Simulation summary

TaPd6Al in P4/mmm | PET-OMat-S (machine-learned potential) (remark: without LO-TO splitting) | highest Γ-point phonon frequency: 217 cm^-1
CuCo5 in Cmmm | MACE-MPA-0 (machine-learned potential) (remark: without LO-TO splitting) | highest Γ-point phonon frequency: 242 cm^-1
AgAuSrO2 in C2/c | DFT-LDA (remark: without LO-TO splitting) | highest Γ-point phonon frequency: 577 cm^-1
Sr2UZnO6 in Fm-3m | GGA-PBEsol (remark: without LO-TO splitting) | highest Γ-point phonon frequency: 785 cm^-1
Fe3In2Si4 in Cmcm | PET-OMat-S (machine-learned potential) (remark: without LO-TO splitting) | highest Γ-point phonon frequency: 422 cm^-1
ZnMnSi in P4/nmm | GGA-PBEsol (remark: not the ground state; without LO-TO splitting) | highest Γ-point phonon frequency: 385 cm^-1
ScCoSiC in Pmc21 | MACE-MPA-0 (machine-learned potential) (remark: without LO-TO splitting) | highest Γ-point phonon frequency: 761 cm^-1
Cd4Hg3S6Se in R3m | Stillinger-Weber (force field) (remark: without LO-TO splitting) | highest Γ-point phonon frequency: 376 cm^-1
ScPdGa in P63/mmc | SevenNet-l3i5 (machine-learned potential) (remark: without LO-TO splitting) | highest Γ-point phonon frequency: 250 cm^-1
Sc5In3 in Cmmm | GGA-PBEsol (remark: without LO-TO splitting) | highest Γ-point phonon frequency: 238 cm^-1
LuNdO2 in R-3m | SevenNet-0 (machine-learned potential) (remark: without LO-TO splitting) | highest Γ-point phonon frequency: 491 cm^-1
Sn3S2Se4 in P3m1 | PET-MAD-S 1.6+D3(BJ) (machine-learned potential) (remark: without LO-TO splitting) | highest Γ-point phonon frequency: 328 cm^-1
Zr4TiC2Se in P-6m2 | MACE-MPA-0 (machine-learned potential) (remark: without LO-TO splitting) | highest Γ-point phonon frequency: 463 cm^-1
Ag9InSn2 in P-6m2 | PET-OMat-S (machine-learned potential) (remark: without LO-TO splitting) | highest Γ-point phonon frequency: 151 cm^-1
C5H6O2 in P21/c | HSE06+D3(BJ) (remark: doubtful: the cell isn't fully relaxed; without LO-TO splitting) | highest Γ-point phonon frequency: 3329 cm^-1
GaAl4PAs4 in Imm2 | GGA-PBEsol (remark: without LO-TO splitting) | highest Γ-point phonon frequency: 426 cm^-1
PbZnS2O8 in P-3 | GGA-PBEsol (remark: without LO-TO splitting) | highest Γ-point phonon frequency: 1100 cm^-1
C18H10Cl2N2O4 in P21/c, under 1.5 GPa | rVV10 (remark: without LO-TO splitting) | highest Γ-point phonon frequency: 3181 cm^-1
C9H5F3MoO3 in P1 | HSE06+D3(BJ) (remark: without LO-TO splitting) | highest Γ-point phonon frequency: 3296 cm^-1; vs experiment: highest zone-centre phonon 3126 cm⁻¹ (ATR infrared spectroscopy)
Ag2SnPbTe4 in Fmm2 | PET-OMat-S (machine-learned potential) (remark: without LO-TO splitting) | highest Γ-point phonon frequency: 165 cm^-1
SiSn in F-43m, -0.75% biaxial strain in the (111) plane | r²SCAN (remark: without LO-TO splitting) | highest Γ-point phonon frequency: 354 cm^-1
In6BAs7 in R3m | MACE-MPA-0 (machine-learned potential) (remark: without LO-TO splitting) | highest Γ-point phonon frequency: 475 cm^-1
YGaH4F2 in I4/mmm | SevenNet-0 (machine-learned potential) (remark: without LO-TO splitting) | highest Γ-point phonon frequency: 2197 cm^-1
TaNb4CrC3 in Cm | SevenNet-0 (machine-learned potential) (remark: without LO-TO splitting) | highest Γ-point phonon frequency: 623 cm^-1
In2CN2O2 in P63/mmc | GGA-PBEsol (remark: without LO-TO splitting) | highest Γ-point phonon frequency: 2209 cm^-1
ThS2 in P4/nmm | r²SCAN (remark: without LO-TO splitting) | highest Γ-point phonon frequency: 342 cm^-1
Ta4V5 in I4/mmm | GGA-PBEsol (remark: without LO-TO splitting) | highest Γ-point phonon frequency: 252 cm^-1
In2GaAl2N5 in I-4m2 | PET-OMAD-S (machine-learned potential) (remark: without LO-TO splitting) | highest Γ-point phonon frequency: 728 cm^-1
HfZn3Ga3 in R-3m | PET-MAD-S 1.6 (machine-learned potential) (remark: without LO-TO splitting) | highest Γ-point phonon frequency: 231 cm^-1
C48H20Cl4 in P-1, under 2 GPa | r²SCAN+D3(BJ) (remark: without LO-TO splitting) | highest Γ-point phonon frequency: 3304 cm^-1
Au3BiTe4 in I4/mmm | PET-MAD-S 1.6 (machine-learned potential) (remark: without LO-TO splitting) | highest Γ-point phonon frequency: 136 cm^-1
Pb2AuO2I in R-3m | DFT-LDA (remark: without LO-TO splitting) | highest Γ-point phonon frequency: 574 cm^-1